GGA-PBEsol run on TiIr2 in Cmmm finished: bulk modulus = 293 GPa
HSE run on Ba2Ag in I4/mmm, No. 139 finished: lowest optical phonon at the zone centre (negative if imaginary) = 50.06 cm⁻¹
HLE16 run on NaScOsH6 in F-43m, No. 216 finished: hole mass (harmonic mean over directions) = 5.372 m_e
r2SCAN+D3(BJ) run on Sn3TeSe8 in R-3m, No. 166, shear strain of +0.75% between the [11-20] and [0001] directions (remark: without LO-TO splitting) finished: highest zone-center phonon = 249 cm⁻¹
r²SCAN run on Cu2Ga3 in P-3m1, No. 164, at the lattice parameters of Cu2Al3 (remark: without LO-TO splitting) finished: highest zone-center phonon = 237 cm⁻¹
GGA-PBEsol run on TiNb2Mo3 in Cmmm, No. 65 (remark: without LO-TO splitting) finished: highest zone-center phonon = 249 cm⁻¹
GW (G₀W₀@r2SCAN) run on ScAlB2N4 in Pm finished: computed smallest direct gap = 3.669 eV
GGA-PBEsol run on TaMo in Cmme, No. 67 finished: electron-phonon coupling constant λ = 0.365, electrons' mean free path at 300 K = 10.97 nm
r²SCAN run on MgRuO4 in Pnc2, +1.6% biaxial strain in the (001) plane finished: density of states within about 0.4 eV of the Fermi level = 0.621 states/eV per atom, energy relative to the unstrained cell = 3.494 meV/atom, mean in-plane stress, positive in tension = 3.315 GPa
MS-B86bl run on LaCu2P2 in I4/mmm, No. 139 finished: formation energy = -0.74 eV per atom
GGA-PBEsol run on ZrRu2Si in Fm-3m, No. 225 finished: lowest optical phonon at the zone centre (negative if imaginary) = 219.1 cm⁻¹, mean lattice thermal conductivity at 300 K = 15.09 W/(m K), mean lattice thermal conductivity at 300 K with a single isotope of each element = 16.88 W/(m K)
HSE run on TaNO in I4_1md, No. 109 finished: computed smallest direct gap = 3.096 eV; vs expt.: TaNO (C2/m): smallest direct gap 2.59 eV (powder, optical)
r²SCAN run on ZnInAlSe2S2 in C2, No. 5 finished: highest zone-centre vibration of the computed cell = 438.0 cm⁻¹, energy of mixing from ZnInAlS4 and ZnInAlSe4 in the I-4 structure = 4.066 meV/atom
r²SCAN run on ordered CdSnS1.5Se0.5 in Cm, No. 8 finished: lowest optical phonon at the zone centre (negative if imaginary) = 33.54 cm⁻¹, mean electronic relative permittivity = 9.516, long-wavelength refractive index (mean over directions) = 3.085
SG4 run on LaNi4Al in Cmmm finished: volume = 14.4 Å³ per atom
r²SCAN run on NiRhF6 in R-3, No. 148, at the lattice parameters of ZnRhF6 (remark: without LO-TO splitting) finished: highest zone-center phonon = 560 cm⁻¹
HSE run on GaB3As3Bi in P3m1 finished: lowest optical phonon at the zone centre (negative if imaginary) = 59.99 cm⁻¹
r²SCAN run on Sn3C in R-3m, No. 166 (remark: without LO-TO splitting) finished: highest zone-center phonon = 590 cm⁻¹
MACE-MPA-0 (machine-learned potential) run on Ba2AuP in Fm-3m, No. 225, under biaxial strain of -0.75% in the (111) plane finished: volume = 31.1 Å³ per atom
SevenNet-l3i5 (machine-learned potential) run on lanthanum lutetium oxide in P-6m2, No. 187 finished: lowest optical phonon at the zone centre (negative if imaginary) = 69.62 cm⁻¹
HSE12 run on vanadium(II) sulfide in Pnma, No. 62 finished: volume = 13.3 Å³ per atom; vs expt.: volume 14.11 Å³/atom (diffraction)
r2SCAN+rVV10 run on PdPtGe2S4Se2 in Cm finished: mean distance from Pt to its 4 nearest neighbours = 2.378 Å, mean distance from Pd to its 4 nearest neighbours = 2.393 Å
HSE run on Ti2Sn in I4/mmm, No. 139 finished: computed band gap = 0.00 eV
PET-MAD-S 1.6 (machine-learned potential) run on PtAg in Fddd finished: highest zone-centre vibration of the computed cell = 185.2 cm⁻¹
SevenNet-l3i5+D3(BJ) (machine-learned potential) run on LaYCu2O4 in P-3m1 (remark: without LO-TO splitting) finished: highest zone-center phonon = 733 cm⁻¹
GGA-PBEsol run on Cd4Co in I4/m, +2.25% biaxial strain in the (001) plane, other dimensions held finished: lowest optical phonon at the zone centre (negative if imaginary) = 31.64 cm⁻¹
rVV10 run on HfTiPtSe6 in P3m1, No. 156 finished: bulk modulus = 41 GPa
r2SCAN+SOC run on BeZnS2 in Pmn2_1, No. 31 finished: volume = 16.8 Å³ per atom
r2SCAN+D3(BJ) run on RaSnF6 in R-3 finished: formation energy = -3.38 eV per atom
PBEsol+D3(BJ) run on ordered Mg0.5Zn0.5S0.75Te0.25 in R3m, No. 160, under biaxial strain of -0.75% in the (0001) plane finished: volume = 22.1 Å³ per atom
SevenNet-0+D3(BJ) (machine-learned potential) run on YScCu2O2S2 in P4mm, No. 99 finished: formation energy = -2.06 eV per atom
GGA-PBEsol run on SrCaAg4S4 in C2/m finished: formation energy = -0.91 eV per atom